Q: What does DFT-r2SCAN give for TiMnGe (P-62m)?
A: The bulk modulus is 114 GPa.

Q: What does DFT-r2SCAN give for orthorhombic Zr$_4$Ge$_3$Si$_4$P (Amm2)?
A: The formation energy is -0.6 eV/atom.

Q: What does DFT-r2SCAN give for hexagonal CsHf$_{12}$B$_{27}$ (P6/mmm)?
A: The formation energy is -0.9 eV/atom.

Experiment gives TlInSe2 (I4/mcm) a volume of 27.77 Å³/atom (diffraction).
Q: What does LAK give for TlSe-type TlInSe$_2$?
A: The volume is 31 Å³/atom.

Task: estimate the r2SCAN+rVV10 result for the monoclinic In$_3$AsSe$_3$(010) surface (Cm).
Answer: surface energy 0.6 J/m2

Task: estimate the r2SCAN+U result for triclinic MgFe$_5$V$_6$O$_{24}$ (P$\bar{1}$) (remark: the magnetic order is undecided).
Answer: net magnetic moment 0.1 μB/atom

Task: estimate the DFT-r2SCAN result for the orthorhombic Hf$_3$O(010) surface (Cmmm).
Answer: work function 3.9 eV

Q: What does DFT-r2SCAN give for the hR24-WB$_3$(01$\bar{1}$2) surface (R$\bar{3}$m)?
A: The surface energy is 3.0 J/m2.

Task: estimate the r2SCAN+rVV10 result for tetragonal Hg$_5$Cd$_5$Te$_2$S$_8$ (I$\bar{4}$).
Answer: formation energy -0.5 eV/atom

Q: What does r2SCAN0 give for hexagonal ScNb$_3$O$_6$ (P6$_3$22)?
A: The calculated least direct gap is 2.77 eV, the density is 5.97 g/cm³ and the energy above competing phases is -40 meV/atom.

Task: estimate the r2SCAN0 result for triclinic Sr$_7$Pt$_7$GaAlF$_{48}$ (P1).
Answer: net magnetic moment 0.0 μB/atom

Q: What does DFT-r2SCAN give for cubic WAl$_{12}$ (Im$\bar{3}$)?
A: The formation energy is -0.1 eV/atom.

Q: What does DFT-r2SCAN give for the (100) surface of Li2SrSiO4 (I-42m)?
A: The surface energy is 1.1 J/m2.

Q: What does DFT-r2SCAN give for Pd3Hg7 (Immm)?
A: The net magnetic moment is 0.0 μB/atom.

Q: What does r2SCANh give for monoclinic Ag$_8$NbP$_7$N$_{16}$ (C2)?
A: The formation energy is -0.2 eV/atom.

Task: estimate the DFT-r2SCAN result for the triclinic Mg$_2$Zr$_5$O$_{12}$(2$\bar{1}$0) surface (P1).
Answer: surface energy 1.1 J/m2

Q: What does r2SCAN+rVV10 give for H2SiCO (Cmc21)?
A: The shear modulus is 26 GPa and the Young's modulus is 59 GPa.

Task: estimate the derived from HSE06, and from the study of a defect (r2SCAN, against HSE06's band edges, with one trapped carrier's self-interaction removed) result for beryllium substituting for aluminum in rhombohedral ZnAlON (R32).
Answer: distance of the dopant's acceptor level from the nearer band edge 1.19 eV

Task: estimate the DFT-r2SCAN result for the rhombohedral Zr$_{15}$WO$_9$N$_{16}$(40$\bar{4}$1) surface (R3).
Answer: surface energy 1.3 J/m2

Task: estimate the r2SCAN+rVV10 result for monoclinic Y$_3$O$_3$(O$_2$)$_2$ (Cm).
Answer: density 4.80 g/cm³, energy above competing phases 119 meV/atom and cohesive energy 6.15 eV/atom

Task: estimate the DFT-r2SCAN result for NiPdGe (P-62m).
Answer: calculated band gap 0.0 eV

Q: What does r2SCAN+rVV10 give for trigonal In$_3$SbTe$_2$ (P$\bar{3}$m1)?
A: The bulk modulus is 53 GPa.

Q: What does DFT-r2SCAN give for Ti2Co2Ga10H (I4mm) (no spin)?
A: The formation energy is -0.2 eV/atom.

Task: estimate the DFT-r2SCAN result for tetragonal K$_3$CuO$_2$ (P4$_1$2$_1$2).
Answer: density 2.88 g/cm³, energy above competing phases 5 meV/atom and cohesive energy 3.21 eV/atom

Task: estimate the r2SCAN+rVV10 result for tetragonal Sr$_2$BeSbAs (I4$_1$22).
Answer: bulk modulus 44 GPa

Q: What does DFT-r2SCAN give for the tetragonal Fe$_5$Ni$_3$(110) surface (P4/mmm)?
A: The surface energy is 2.3 J/m2.

Q: What does DFT-r2SCAN give for TaPt9Sn2 (P-3m1)?
A: The bulk modulus is 235 GPa.

Task: estimate the DFT-r2SCAN result for triclinic Na$_{15}$Mg$_4$Al$_7$Sn$_4$O$_{30}$ (P1).
Answer: density 3.26 g/cm³, energy above competing phases 105 meV/atom and cohesive energy 4.81 eV/atom

Q: What does DFT-r2SCAN give for B2 TbMg?
A: The density is 5.54 g/cm³, the energy above competing phases is -22 meV/atom and the states at Fermi level is 1.31 per eV per atom.

Task: estimate the DFT-r2SCAN result for tetragonal CaNi$_2$Ga$_2$ (I4/mmm).
Answer: volume 17 Å³/atom

Q: What does DFT-r2SCAN give for the pyrochlore Y$_2$Ti$_2$O$_7$(110) surface (Fd$\bar{3}$m)?
A: The surface energy is 1.3 J/m2.

Q: What does DFT-r2SCAN give for cubic TiWMn$_2$ (Fm$\bar{3}$m)?
A: The mean energy of a set of vacancies is 2.47 eV.